Computed values

According to rev-vdW-DF2, a 2D sheet of rhombohedral WS2 (3L) (remark: doubtful) has an electron affinity of 4.04 eV. At the rev-vdW-DF2 level, a 2D sheet of orthorhombic GeS (1-layer slab) shows an electron affinity of 3.52 eV. Measurements on GeS (Pnma) find an electron affinity of 4.11 eV (photoemission ionisation energy minus band gap).